Calculated properties

Crystal; Space group; System; experiment; Method; Remark; Result
YbSc2ZrS6; No. 12; -; -; r2SCAN+rVV10; the magnetic order is undecided; "maximum atomic magnetic moment μ_max 0.16 μ_B; saturation magnetisation μ_0M_s 0.00 T; spin polarization ratio at the Fermi energy (absolute value) 52 %; ferromagnetic stabilization energy relative to the lowest competing magnetic order 1 meV per magnetic atom"
Li4Ir7As6(211) slab; No. 229; -; -; DFT-r2SCAN; on (211), C next to Ir, H to Ir and Li; r2SCAN energy of CH4 fragments coadsorbed on neighboring sites -0.22 eV
NdAsO3; Pnma; -; -; DFT-r2SCAN; 4f moments left out; total magnetic moment per atom 0.00 μB per atom
Zn15Sn16GeAs8P24; No. 1; -; -; r2SCANh; -; calculated band gap Eg 0.42 eV
Ti9C6Sb2; No. 12; He interstitial defect (He_i); -; DFT-r2SCAN; -; "Eb of one added He atom -0.67 eV; excess volume of the cell with one added He atom over the pristine cell 0.1 Å3; net spin moment change of the simulation cell after inserting one helium atom 1.14 μ_B"
Ca3BiI3; Pmmm; -; -; r2SCAN+rVV10; -; total magnetic moment per atom 0.00 μB per atom
2H-LiTaS2; No. 194; -; -; DFT-r2SCAN; -; total magnetic moment per atom 0.00 μB per atom
akimotoite (MgSiO3); -; -; -; DD-RSH-CAM; -; calculated DD-RSH-CAM minimum direct gap minus fundamental gap 0.08 eV
Ba2CaLaFe4O10; No. 47; -; -; r2SCAN+U; -; B0 140 GPa
SiC; No. 36; -; SiC (3C, F-43m): smallest direct gap = 5.8 eV (X5v-X1c critical point transition, assigned with band calculation, reflectivity); DFT-HSE06; -; calculated minimum direct energy gap 3.79 eV
Ta14HgGa3SnC10; P3m1; -; -; DFT-r2SCAN; -; "calculated density 13.54 g/cc; E_hull (compound itself excluded from the hull) 24 meV/atom; cohesive energy per atom 7.48 eV per atom; total density of states (TDOS) at EF 0.23 per eV per atom"
Y7ScO12; No. 15; -; -; DFT-HSE06; -; "calculated minimum direct energy gap 5.54 eV; calculated band gap including spin-orbit coupling 5.54 eV"
CoPt3Al4; Im-3m; -; -; DFT-r2SCAN; -; total magnetic moment per atom 0.20 μB per atom
HgCo3Si4O11Cl2; No. 8; -; -; r2SCAN+U+rVV10; -; "calculated density 4.46 g/cc; E_hull (compound itself excluded from the hull) 75 meV/atom"
Ta3Ru8Al3Sn2(201) slab; No. 123; -; -; r2SCAN+rVV10; -; surface formation energy 3.00 J/m^2
NaSrTaSiO6; No. 216; -; -; DFT-r2SCAN; -; "calculated density 6.42 g/cc; E_hull (compound itself excluded from the hull) 97 meV/atom; cohesive energy per atom 6.24 eV per atom"
Y7Sb3Se6; No. 162; -; -; r2SCAN+rVV10; -; total magnetic moment per atom 0.00 μB per atom
ordered Mg0.5Hg0.5S(110) slab; No. 122; -; -; DFT-r2SCAN; -; surface formation energy 0.45 J/m^2
wolframite-type ScTaO4; -; -; -; GW (G0W0 from r2SCAN); -; calculated band gap Eg 6.35 eV
ordered Cd0.5Zn0.5In2Se2S2; No. 81; -; -; DFT-HSE06; -; calculated band gap Eg 2.18 eV
K4Ga2O3(O2)2; No. 2; -; -; DFT-HSE06; -; calculated band gap Eg 4.12 eV
Nd2Si3O9; No. 193; -; -; DFT-r2SCAN; -; "shear modulus of elasticity 32 GPa; modulus of elasticity in tension 88 GPa"
Nb20Co3Pt6Al; P2/m; -; -; DFT-r2SCAN; -; formation energy per atom -0.40 eV per atom
KNaTiGeO5; Cmme; -; -; derived from HSE06, and from the study of self-trapping (r2SCAN, with the carrier's self-interaction removed), with any spin-orbit correction; -; calculated band gap (including any spin-orbit correction) minus the self-trapped electron level depth 2.77 eV
Sm18Si4As17(0001) slab; No. 164; -; -; DFT-r2SCAN; -; surface formation energy 1.25 J/m^2
Pa3Ge; I-42m; (110) surface; -; DFT-r2SCAN; -; surface formation energy 1.35 J/m^2
Mn2Co3Ga(11-21) slab; No. 164; -; -; DFT-r2SCAN; -; surface formation energy 2.32 J/m^2
ordered Sr0.5Ca0.5HfO3; No. 137; -; -; DFT-r2SCAN; -; cell volume per atom 13.2 Å³ per atom
Sr3TeO6; No. 14; -; Sr3TeO6 (P-1): volume = 14.36 Å³/atom (296 K, diffraction); r2SCANh; -; cell volume per atom 14.8 Å³ per atom
Fr2Li11Bi3Te2; No. 160; -; -; r2SCAN+D4; -; formation energy per atom -0.75 eV per atom
ThSe(101) slab; No. 109; -; -; r2SCAN+rVV10; -; surface formation energy 1.19 J/m^2
wurtzite GaAs; -; -; GaAs (zincblende, F-43m): band gap = 1.43 eV; DD-r2SCANH with spin-orbit coupling; -; calculated band gap Eg 1.26 eV